## B8 AlP
optB86b-vdW results
density of states within about 0.4 eV of the Fermi level: 0.185 states/eV per atom

## baddeleyite (ZrO2), Lu(Zr) center, with 6.25% lutetium
GGA-PBEsol results
calculated widest gap near the Fermi level: 3.630 eV
calculated gap between filled and empty levels: 0.000 eV
experiment: undoped ZrO2 (P21/c): band gap = 5.5 eV

## orthorhombic ordered InP0.4Sb0.6 in Immm
r²SCAN results
volume: 25.2 Å³/atom

## Ru6Al5P in Immm, (001) surface, 18.8 Å film
HSE results
remark: doubtful: it includes the strain energy of another functional's geometry
surface energy: 2.58 J/m2

## tetragonal Zr3RuZn2 in P4/mmm
r²SCAN results
calculated band gap: 0.00 eV

## hexagonal FrZnAs in P-6m2
PET-MAD-S 1.6 (machine-learned potential) results
lowest optical phonon at the zone centre (negative if imaginary): 47.91 cm⁻¹

## cubic AgTeF6 in Fm-3m, neutral v(F) center, supercell of 32 atoms
DFT-LDA results
density of states within about 0.4 eV of the Fermi level: 0.156 states/eV per atom

## tetragonal Zn12In in I4/mmm
GGA-PBEsol results
density of states within about 0.4 eV of the Fermi level: 0.301 states/eV per atom

## monoclinic MoMn2Si in C2/m
HSEsol results
calculated band gap: 0.00 eV

## rhombohedral ordered SrMg0.5Zn0.5 in R3m
GGA-PBEsol results
lattice constant a: 4.739 Å
lattice constant c: 22.61 Å

## tetragonal TiPbO4 in I41md, neutral v(Ti) center, supercell of 24 atoms
HSE results
calculated widest gap near the Fermi level: 0.881 eV
calculated gap between filled and empty levels: 0.260 eV
largest spin moment on one atom: 0.559 μB

## Cu4Si2Se5S in Cm
HSE results
volume: 20.4 Å³/atom